## rock-salt ThN (Fm-3m)
DFT (LDA) results
lattice constant a: 5.098 Å
experiment: a = 5.16 Å

## filled skutterudite PrFe$_4$P$_{12}$
optB86b-vdW results
lattice constant a: 7.803 Å
experiment: a = 7.815 Å (X-ray diffraction)

## orthorhombic NiSi (Pnma)
vdW-DF-cx results
lattice constant a: 5.144 Å
lattice constant b: 3.347 Å
lattice constant c: 5.553 Å
experiment: a = 5.173, b = 3.338, c = 5.605 Å (diffraction, on the paper's own axes)

## 1T-TiTe$_2$
HSEsol results
lattice constant a: 3.735 Å
lattice constant c: 6.496 Å
experiment: a = 3.77, c = 6.51 Å (CdI2 type (C6))

## Nb2CAs MAX phase (P63/mmc)
vdW-DF2 results
lattice constant a: 3.434 Å
lattice constant c: 12.156 Å
experiment: a = 3.31, c = 11.9 Å (MAX phase)

## Ba(IO3)2·H2O (C2/c)
r2SCANh results
lattice constant a: 13.195 Å
lattice constant b: 8.018 Å
lattice constant c: 9.002 Å
cell angle β: 131.27 degrees
experiment: b = 7.981 Å (single crystal, 295 K, single-crystal X-ray diffraction, on the paper's own axes)

## CoSn-type RhPb
DFT (r2SCAN) results
lattice constant a: 5.714 Å
lattice constant c: 4.474 Å
experiment: a = 5.678, c = 4.428 Å (CoSn type, X-ray diffraction)

## rhombohedral Sm
optB86b-vdW results
lattice constant a: 3.599 Å
lattice constant c: 25.975 Å
experiment: a = 3.629, c = 26.2 Å (rhombohedral)

## CdI2-type GeI2 (P-3m1)
PBE0 results
lattice constant a: 4.277 Å
lattice constant c: 7.567 Å
experiment: a = 4.251, c = 6.828 Å (X-ray powder diffraction)

## Ce$_7$Ni$_3$ (P6$_3$mc)
vdW-DF3-opt2 results
lattice constant a: 9.423 Å
lattice constant c: 5.919 Å

## Pb3BiV3O12 (Cc)
optB86b-vdW results
lattice constant a: 10.778 Å
lattice constant b: 15.235 Å
lattice constant c: 9.329 Å
cell angle β: 125.29 degrees

## L12 Mn3Ir (Pm-3m)
HSEsol results
lattice constant a: 3.865 Å
experiment: a = 3.78 Å (L12 (AuCu3 type))

## NbIr (P4/mmm)
vdW-DF3-opt2 results
lattice constant a: 2.856 Å
lattice constant c: 3.874 Å
experiment: a = 2.848, c = 3.863 Å (diffraction)

## Pb$_2$(VO)$_3$(SeO$_3$)$_5$ (Pnma)
PBE+D3 results
remark: D3 may have made this false
lattice constant a: 16.930 Å
lattice constant b: 10.815 Å
lattice constant c: 9.069 Å
experiment: a = 17.013, b = 10.71, c = 9.059 Å (293 K, diffraction, on the paper's own axes)

## α-CdSO4 (Pmn21, no. 31)
HSEsol results
lattice constant a: 6.477 Å
lattice constant b: 4.713 Å
lattice constant c: 4.741 Å
experiment: a = 6.558, b = 4.698, c = 4.719 Å (diffraction, on the paper's own axes)

## Ba$_3$Dy$_2$P$_4$S$_{16}$ (Pbcn)
DFT (LDA) results
lattice constant a: 18.621 Å
lattice constant b: 10.042 Å
lattice constant c: 12.338 Å
experiment: a = 19.112, b = 10.265, c = 12.602 Å (293 K, diffraction, on the paper's own axes)